When a substitutional Mn impurity at the Fe site in triclinic FeCuCl₃Br [P1] (substitution level 1/4) is calculated with PBEsol, the computed energy of the lowest unoccupied state relative to the highest occupied state is 0.151 eV. We ran PBEsol on Fe substituting for Mo (next to 12 Al) in TiMo2Al8 [Cm] (1 in 10) and found that its energy of substitution is 0.79 eV. When orthorhombic Zn₆Cu₅ [Immm] is calculated with HSE06, the density of electronic states g(E) within roughly 0.4 eV on either side of the Fermi level is 0.225 states/eV per atom. When a substitutional Se impurity at the Al site in monoclinic aluminum niobate (substitution level 1/6) is calculated with PBEsol, the computed maximum gap around the Fermi energy is 2.098 eV and the computed energy of the lowest unoccupied state relative to the highest occupied state is 0.261 eV. When cubic BiInZr₆ [Pm3̄] is calculated with optPBE-vdW, the density of electronic states g(E) within roughly 0.4 eV on either side of the Fermi level is 1.286 states/eV per atom. When a neutral Ge-site vacancy in tetragonal In₄La₃Ge [I4/mcm] (32-atom supercell, referenced to the pure elements) is calculated with PET-OMAD-S (machine-learned potential), the energy of formation is 0.51 eV. When Al substituting for C in 3R beta-CuCNS [R3m] (1 in 13) is calculated with HSE06 (remark: doubtful), the computed maximum gap around the Fermi energy is 1.689 eV. As measured, undoped CuCNS (beta, hexagonal (rhombohedral), R3m) has a band gap of 3.6 eV (powder, UV-visible absorption). We ran HSE06 on tetragonal K₄RbCsO₂Cl₂ [P4/m] and found that its formation energy per atom is -1.39 eV atom⁻¹. We ran r2SCAN on a neutral Sc-site vacancy (site 1 of 2) in rhombohedral AlScN₂ [R3m] (32-atom supercell, referenced to the pure elements) and found that its energy of formation is 9.36 eV. When a substitutional Mg impurity at the Mn site in rhombohedral FeMn₃Hf₂ [R3̄m] (substitution level 1/12) is calculated with MACE-MPA-0 (machine-learned potential), the energy of substitution is 1.95 eV. We ran HSE06 on the (010) double perovskite PtLa₂MgO₆ surface (5.6 Å thin film) and found that its surface energy is 1.49 J m⁻². When a free-standing 2D crystal of rhombohedral Te₂As₂S [R3̄m] (3 monolayers) is calculated with HSE12s, the ionisation energy is 5.07 eV. We ran BLYP on the (010) orthorhombic ScYGe₂ surface [Pmc2₁] (16.7 Å thin film) and found that its density of electronic states g(E) within roughly 0.2 eV on either side of the Fermi level is 0.676 states/eV per atom. We ran MACE-MPA-0 (machine-learned potential) on Hf substituting for Pb in PbSe2 [I4/mcm] (1 in 8) and found that its energy of substitution is -2.03 eV. We ran MACE-MPA-0 (machine-learned potential) on tetragonal In₄Ba₆O₁₀TeSe [I4/mmm] and found that its formation energy per atom is -2.12 eV atom⁻¹. When trigonal MgBaPH [P3m1] is calculated with HSE06, the volume is 21.1 Å³ per atom.